{"formula": "perovskite neodymium orthochromite", "xc": "HSE06", "energy of formation [eV per atom]": -3.01}
{"formula": "KBa7W8O32(112) surface", "sg": "I-4", "xc": "r2SCAN", "surface energy [J/m²]": 0.53}
{"formula": "Ca2Si5N8", "sg": "Cc", "xc": "HSE06's gap, shifted by Allen-Heine-Cardona theory (r2SCAN) and a learned potential's expansion (of a structure that only it relaxed)", "band gap at 300 K, with r2SCAN's phonons [eV]": 4.12}
{"formula": "Zr2F", "sg": "P-3m1", "xc": "r2SCAN", "density [g/cm³]": 6.44, "cohesive energy [eV/atom]": 5.37, "states at Fermi level [per eV per atom]": 0.517}
{"formula": "Tl2Fe2HfMo6O24", "sg": "P-1", "xc": "r2SCAN+U", "net moment [μB per atom]": 0.00}
{"formula": "half-Heusler MnNiAs", "case": "double counting: fixed, kelvin: 600", "xc": "r2SCAN+DMFT at 600 K with a fixed double counting, paramagnetic", "paramagnet's gap by DMFT [eV]": 0.0, "paramagnet's largest lasting local moment along one axis by DMFT [μB]": 3.71, "largest instantaneous local moment along one axis by DMFT [μB]": 3.85}
{"formula": "MgGa2SiAs4", "sg": "I-42m", "case": "(110) surface", "xc": "r2SCAN", "surface energy [J/m²]": 0.72}
{"formula": "monoclinic rubidium tantalate(110) surface", "xc": "r2SCAN", "surface energy [J/m²]": 0.54}
{"formula": "BaMn2As2 (barium manganese arsenide)", "sg": "I4/mmm", "case": "(100) facet, slab: large", "xc": "BEEF-vdW, on RPBE's structures", "adsorption energy of N by BEEF-vdW [eV]": -0.72}
{"formula": "Y2Ni15Cu2", "sg": "R-3m", "xc": "r2SCAN", "energy of formation [eV per atom]": -0.17}
{"formula": "Tl3NbTe4", "sg": "I-43m", "xc": "HSE06 with spin-orbit coupling", "calculated band gap [eV]": 1.55}
{"formula": "Hf2Ti3C4", "sg": "C2/m", "case": "(001) surface", "xc": "BEEF-vdW, on RPBE's structures", "adsorption energy of Cl by BEEF-vdW [eV]": -3.36}
{"formula": "TaMo2O6(110) surface", "sg": "P4_2nm", "xc": "r2SCAN+U", "remark": "with the H2O split", "adsorption energy of H2O on a metal or metalloid ion [eV]": -1.46, "adsorption energy of H2O on a metal or metalloid ion less that of NH3 [eV]": 0.07}
{"formula": "AuBiAs", "sg": "P2_13", "xc": "r2SCAN", "shear modulus [GPa]": 26, "Young's modulus [GPa]": 70}
{"formula": "SrGa2Br6", "sg": "P4_2/m", "xc": "r2SCAN", "hole self-trapping energy [eV]": 0.81, "depth of the self-trapped hole's level [eV]": 1.92}
{"formula": "Sc3Ru2ZnC", "sg": "P4/mmm", "xc": "r2SCAN", "volume [Å³ per atom]": 15.8}
{"formula": "CeIr2", "sg": "Fd-3m", "case": "(311) surface", "xc": "r2SCAN", "work function [eV]": 3.43}
{"formula": "Co3Al3Si4", "sg": "Im-3m", "xc": "r2SCAN", "mean energy of a set of vacancies [eV]": 2.02}
{"formula": "Cd4BeTe5", "sg": "I-4", "xc": "r2SCAN", "volume [Å³ per atom]": 32.2}
{"formula": "PbIn2S4", "sg": "Pnma", "xc": "r2SCAN+rVV10", "volume [Å³ per atom]": 22.2, "expt.": "volume 22.13 Å³/atom (diffraction)"}
{"formula": "Te4O9", "sg": "R-3", "xc": "r2SCAN+rVV10", "volume [Å³ per atom]": 14.0, "expt.": "volume 13.97 Å³/atom (diffraction)"}
{"formula": "CsAgSe4", "sg": "P2_12_12_1", "xc": "r2SCAN+rVV10", "net moment [μB per atom]": 0.00}
{"formula": "Ca4Ru6O19", "sg": "I23", "case": "no spin", "xc": "r2SCAN", "energy of formation [eV per atom]": -1.67}
{"formula": "NdMg5Ni", "sg": "Cmcm", "xc": "PBEsol", "density [g/cm³]": 3.59, "energy above competing phases [meV/atom]": 6, "states at Fermi level [per eV per atom]": 0.45}
{"formula": "Sr3Pt2(10-11) surface", "sg": "R-3", "xc": "r2SCAN", "adsorption energy of O by r2SCAN [eV]": -1.84, "adsorption energy of CO by r2SCAN [eV]": -1.23, "adsorption energy of O less that of CO by r2SCAN [eV]": -0.604}
{"formula": "CaMgTi2O6", "sg": "R3", "case": "start: r²SCAN", "xc": "G0W0 from r2SCAN", "least direct gap by G0W0 from r2SCAN [eV]": 5.92, "excess of the least direct gap over the band gap by G0W0 from r2SCAN [eV]": 0.00}
{"formula": "Cu2GaAlTe4", "sg": "I-42m", "xc": "r2SCAN+rVV10", "shear modulus [GPa]": 27, "Young's modulus [GPa]": 71}
{"formula": "ferruccite (sodium borofluoride)", "xc": "r2SCAN+rVV10", "energy of formation [eV per atom]": -3.21, "expt.": "formation enthalpy -1844.7 kJ/mol, or -3.1865 eV/atom (298 K)"}
{"formula": "HfSnO4", "sg": "Cmmm", "xc": "r2SCANh", "calculated band gap [eV]": 4.01}
{"formula": "ScNiIn", "sg": "Pmma", "xc": "r2SCAN", "shear modulus [GPa]": 39, "Young's modulus [GPa]": 104}
{"formula": "YTa3O9", "sg": "P2_1/m", "xc": "r2SCAN", "bulk modulus [GPa]": 149}
{"formula": "orthorhombic germanium(II) sulfide", "sg": "Pnma", "xc": "HSE06", "calculated band gap [eV]": 1.68, "expt.": "band gap 1.8 eV (orthorhombic)"}